Formula; Space group; System; Functional; Result; experiment
YThB5; C2/c; (31-1) facet; r²SCAN; work function 2.63 eV; -
GaCl2F; Immm; -; r²SCAN+rVV10; "density 3.50 g/cm³; energy above competing phases 17 meV/atom; cohesive energy 3.51 eV/atom"; -
brownmillerite-type Sr2In2O5; -; -; r²SCAN; net moment 0.00 μB per atom; -
CrZrV2O6; R3; -; hybrid HSE06, Reuss's bound at 300 K; Reuss bulk modulus at 300 K by HSE06 195.3 GPa; -
Ca5Sb2Te2; Cmce; -; HSE06; calculated least direct gap 1.25 eV; -
CaMg2P2; P6_3/mmc; -; r²SCAN; "lattice thermal conductivity along a at 300 K by the Boltzmann equation in r2SCAN 6.38 W/(m K); lattice thermal conductivity along b at 300 K by the Boltzmann equation in r2SCAN 6.38 W/(m K); lattice thermal conductivity along c at 300 K by the Boltzmann equation in r2SCAN 5.14 W/(m K); free path beyond which half of the heat is carried at 300 K by the Boltzmann equation in r2SCAN 16.9 nm; mean lattice thermal conductivity with one isotope of each element at 300 K by the Boltzmann equation in r2SCAN 6.10 W/(m K); share of the heat-carrying phonons' scattering that is by four-phonon collisions at 300 K by the Boltzmann equation in r2SCAN 6.0 %"; -
Sc3Si2Se; Pmmn; -; r²SCAN; net moment 0.00 μB per atom; -
TiO(SeO3); C2/m; -; r²SCAN+D4; "lowest optical vibration 36 cm⁻¹; highest vibration at Γ, with the longitudinal shift 933 cm⁻¹; total width of the hyperbolic ranges 571 cm⁻¹; lowest polar vibration 106 cm⁻¹"; -
Sn3As4; P-43m; temperature: 300; r²SCAN+rVV10; "lattice thermal conductivity along c at 300 K by the Boltzmann equation in r2SCAN 9.52 W/(m K); rise in the lattice thermal conductivity in r2SCAN with dispersion forces at 300 K with one isotope of each element 3.9 %"; -
LiLuPt2Be8; R3m; -; r²SCAN; net moment 0.00 μB per atom; -
aluminium oxide; Cmc2_1; -; HSE06; volume 13.2 Å³ per atom; Al2O3 (R-3c): volume = 8.53 Å³/atom (diffraction)
Ru4OsGa5Al5; I4; -; r²SCAN; energy of formation -0.55 eV per atom; -